rock-salt mercury selenide (Fm-3m), started as rocksalt | GGA-PBEsol | formation energy -0.12 eV per atom [expt.: HgSe (F-43m): formation enthalpy = -10.4 kcal/mol (298 K)]
CsRbLa2O4 (P-6m2) | optB88-vdW | bulk modulus 72 GPa
Mg3Cd2Zn3S8 (Cm), at 12 GPa | r²SCAN | mean electron effective mass 0.25 electron masses
Zn2HgS2Te (I-4m2), at 3 GPa | GGA-PBEsol | calculated band gap 0.49 eV
NaCdF3 (R3c), -1% uniaxial strain along [11-20] | r²SCAN | volume 14.2 Å³ per atom
silver tetracyanoborate (AgBC4N4) (P-43m) | r²SCAN | mean electron effective mass 2.55 electron masses
Fe2Pt3Ni2 (Cm) | GGA-PBEsol | formation energy -0.09 eV per atom
CsNa2NbO4 (I-42m) | GGA-PBEsol | shear modulus (Hill average) 18.58 GPa | Young's modulus (Hill average) 48.37 GPa | elastic constant C11 83.63 GPa | elastic constant C12 30.76 GPa | elastic constant C13 25.13 GPa
MgZrNi2 (P42/mmc) | PET-OMat-S (machine-learned potential) | volume 15.6 Å³ per atom
PbGe2SSe2 (Imm2), at 2 GPa | HSE06 | calculated band gap 0.47 eV
NaZnP (P-6m2) | BEEF-vdW (remark: doubtful) | mean electron effective mass 0.11 electron masses
Rh3Ni7 (C2/m), +1% biaxial strain in the (100) plane | GGA-PBEsol | longest distance from Rh to its first shell of neighbours 2.593 Å | strain normal to the (100) plane -0.688 %
Na2SrMnP2O8 (P-3m1) | SevenNet-l3i5 (machine-learned potential) | lowest optical phonon at the zone centre (negative if imaginary) -95.87 cm⁻¹
Pb3O4 (Pbam) | HSE06 | volume 17.4 Å³ per atom [expt.: Pb3O4 (P42/mbc): volume = 18.20 Å³/atom (293 K, diffraction)]
Zn5S2SeTe2 (Cm) | BLYP+D3(BJ) | volume 23.1 Å³ per atom
LiSr2AuO4 (P4/mmm) | r²SCAN | calculated band gap 1.67 eV